* Ba2LaTaO6 in C2/m, -1% biaxial strain in the (001) plane: PET-OMAD-S (machine-learned potential) average volume per atom 16 Å^3/atom
* MgAl3 in Cmmm, +3% equibiaxial strain in (001): GGA-PBE average volume per atom 18 Å^3/atom
* ZrAg in P4/mmm: PET-MAD-S 1.6 (machine-learned potential) average volume per atom 20 Å^3/atom [measured: ZrAg (P4/nmm): volume = 19.85 Å³/atom (diffraction)]
* HgZnS2 in R3m, +1% biaxial strain in the (0001) plane: DFT-LDA average volume per atom 22 Å^3/atom
* Co3Pt3Al2 in Fmmm: MACE-MPA-0 (machine-learned potential) average volume per atom 13 Å^3/atom
* Ni3P in P6_3/mmc: GGA-PBEsol average volume per atom 10 Å^3/atom [measured: Ni3P (I-4): volume = 10.98 Å³/atom (diffraction)]
* InGeSbTe4 in I-4m2: DFT-LDA average volume per atom 30 Å^3/atom
* HfMoN2 in P-6m2, +0.8% equibiaxial strain in (10-10): MACE-MPA-0 (machine-learned potential) average volume per atom 11 Å^3/atom
* PdAu in R-3m: GGA-PBE average volume per atom 17 Å^3/atom
* Ti9Nb in P-6m2, under 5 GPa: CHGNet 0.3.0 (machine-learned potential) average volume per atom 17 Å^3/atom
* La2YAl3O9 in Cmmm: SevenNet-0 (machine-learned potential) average volume per atom 11 Å^3/atom
* Te in Pm-3m, initial space group R-3m: r2SCAN+D4 average volume per atom 32 Å^3/atom [measured: Te (P3121): volume = 33.94 Å³/atom (diffraction)]
* HfSnS4 in P-3m1, -0.8% uniaxial deformation along [11-20]: rev-vdW-DF2 average volume per atom 22 Å^3/atom
* SiSn in Pm-3m, under 2 GPa: GGA-PBEsol average volume per atom 20 Å^3/atom
* Pb2ZrTiO6 in Pmm2, +2% equibiaxial strain in (010): GGA-PBE average volume per atom 15 Å^3/atom
* SiO2 in P6222: GGA-PBE average volume per atom 14 Å^3/atom [measured: volume = 13.23 Å³/atom (diffraction)]
* RhCo in R-3m: GGA-PBEsol average volume per atom 12 Å^3/atom
* YP in Fm-3m: GGA-PBEsol average volume per atom 22 Å^3/atom [measured: volume = 22.57 Å³/atom (diffraction)]
* In2GaSb3 in Cc, +1% biaxial strain in the (010) plane: PET-OMat-S+D3(BJ) (machine-learned potential) average volume per atom 33 Å^3/atom
* AuGa in P3m1: GGA-PBE average volume per atom 18 Å^3/atom [measured: AuGa (Pnma): volume = 17.14 Å³/atom (diffraction)]
* CoNiSi4 in I4_1/amd, -0.8% uniaxial deformation along [110]: MACE-MPA-0 (machine-learned potential) average volume per atom 13 Å^3/atom
* Pt2NCl in P-4m2: DFT-LDA average volume per atom 15 Å^3/atom
* beta-quartz GeO2 in P6_222: GGA-PBE average volume per atom 17 Å^3/atom [measured: GeO2 (P42/mnm): volume = 9.26 Å³/atom (diffraction)]
* Ga3AlB2N6 in Cm: rev-vdW-DF2 average volume per atom 12 Å^3/atom
* Ba2SnPbO6 in P4/mmm, under 8 GPa: r²SCAN average volume per atom 14 Å^3/atom
* Mo3Ni in Pm-3m: PW91 average volume per atom 14 Å^3/atom
* CdMg4S3Se2 in R3m: r²SCAN average volume per atom 25 Å^3/atom
* WMn in Pm-3m: GGA-PBEsol (remark: not the ground state) average volume per atom 13 Å^3/atom
* CsCl-type TmCd: DFT-LDA average volume per atom 24 Å^3/atom [measured: volume = 24.21 Å³/atom (diffraction)]
* Hf2N2O in P2/c: GGA-PBEsol average volume per atom 12 Å^3/atom
* ZrSi in Cmcm: GGA-PBEsol average volume per atom 20 Å^3/atom [measured: volume = 17.49 Å³/atom (diffraction)]
* LiAgGa2 in Fm-3m: SevenNet-l3i5 (machine-learned potential) average volume per atom 17 Å^3/atom